[BEEF-vdW, with its ensemble's spread] GaZr2 in No. 140: ΔEf = -0.45 eV per atom [lab value: formation enthalpy -160 kJ/mol (give or take 0.022, by direct synthesis calorimetry)]
[vdW-DF-cx] hemimorphite (Zn4Si2O7(OH)2·H2O): ΔEf = -1.75 eV per atom [lab value: formation enthalpy -3865 kJ/mol for Zn4Si2H4O10 (298.15 K, melt solution calorimetry)]
[RPBE] Bi2MnTe4 in No. 166 (remark: it relaxed far from the starting structure): ΔEf = -0.23 eV per atom
[vdW-DF-cx] TiNiSb in F-43m: ΔEf = -0.51 eV per atom
[vdW-DF-cx] Al4B14Ba6O33 in No. 2: ΔEf = -2.83 eV per atom
[LDA] O3Tl2 in No. 206: ΔEf = -0.94 eV per atom [lab value: formation enthalpy -394.6 kJ/mol, or -0.818 eV/atom (Mn2O3 type (D5_3), 298 K)]
[PBEsol] B4Mn3 in No. 71: ΔEf = -0.42 eV per atom [lab value: formation enthalpy -236.4 kJ/mol (orthorhombic, 298 K)]
[optB88-vdW] NbPt3 in P21/m: ΔEf = -0.68 eV per atom
[HSE06] gamma-Ag2O4W in No. 227: ΔEf = -1.26 eV per atom [lab value: Ag2O4W (phase not stated): formation enthalpy -221.2 kcal/mol (298 K)]
[PET-OMATPES (a learned potential that was trained on r2SCAN), at its own relaxed structure and not DFT's] Na2Te in No. 225: ΔEf = -1.14 eV per atom [lab value: formation enthalpy -84 kcal/mol (298 K)]
[rev-vdW-DF2] PbCl2-type S2Th: ΔEf = -2.13 eV per atom [lab value: formation enthalpy -627 kJ/mol (orthorhombic)]
[RPBE] orthoferrite FeO3Tm: ΔEf = -2.29 eV per atom
[PBE+D3] Au2Zr in No. 139: ΔEf = -0.62 eV per atom
[PBE] vacancy-ordered double perovskite Br6Rb2Te: ΔEf = -1.06 eV per atom
[r²SCAN] tetragonal SeTl: ΔEf = -0.38 eV per atom [lab value: formation enthalpy -61.1 kJ/mol (tetragonal, 298 K)]
[vdW-DF3-opt2] full-Heusler MnRh2Sn: ΔEf = -0.40 eV per atom
[vdW-DF2] HgIn2S4 in No. 227: ΔEf = -0.43 eV per atom
[r2SCAN+D4] Cl4OW in No. 79: ΔEf = -1.43 eV per atom [lab value: formation enthalpy -161.7 kcal/mol, or -1.169 eV/atom]
[HSE06+D3] orthorhombic Ru2Si3: ΔEf = -0.89 eV per atom
[BEEF-vdW] dolomite (C2CaMgO6): ΔEf = -2.19 eV per atom [lab value: formation enthalpy -2.409 eV/atom (powder, 298.15 K, HCl solution calorimetry)]
[optB88-vdW] chalcopyrite CdGeP2 in No. 122: ΔEf = -0.11 eV per atom [lab value: formation enthalpy -97.2 kJ/mol]
[rVV10] B12H10O24Zn in No. 14: ΔEf = -2.02 eV per atom
[PBE0] C14 CaMg2: ΔEf = -0.12 eV per atom [lab value: formation enthalpy -0.139 eV/atom (Laves phase, 298 K, Sn solution calorimetry)]
[rVV10] Al2MnO4 spinel in No. 227: ΔEf = -2.73 eV per atom [lab value: formation enthalpy -501.4 kcal/mol (spinel, 298 K)]